First-principles data

PBE+D3(BJ) predicts that 1T'-TaTe2 (space group C2/m) (-4.5% uniaxial strain along [100]) has a mean atomic volume of 24.6 Å³ per atom. In experiments on unstrained TaTe2 (C2/m), the volume is 26.32 Å³/atom (diffraction).

PW91 gives GeSi2O6 (space group C2) (uniaxially strained by -0.8% along [001]) a mean atomic volume of 12.9 Å³ per atom.

PBE+U predicts that Cs6V2O7 (space group P2_1/c) has a mean atomic volume of 25.0 Å³ per atom.

rev-vdW-DF2 predicts that CdCoCl4 (space group C2/m) has a mean atomic volume of 22.5 Å³ per atom.

Stillinger-Weber (force field) predicts that CdZnSeTe (space group P3m1) (-0.5% (0001) biaxial strain) has a mean atomic volume of 27.7 Å³ per atom.

DFT-PBE gives MgTe (space group Fm-3m) a mean atomic volume of 26.6 Å³ per atom. Experimentally, MgTe (P63mc) has a volume of 32.42 Å³/atom (diffraction).

DFT-PBEsol gives InAsO4 (space group P3121) (+2.4% biaxial strain in the (0001) plane) a mean atomic volume of 15.5 Å³ per atom.

SevenNet-0 (machine-learned potential) gives orthorhombic PbZrO3 a mean atomic volume of 14.9 Å³ per atom. In experiments on it, the volume is 14.27 Å³/atom (100 K, diffraction).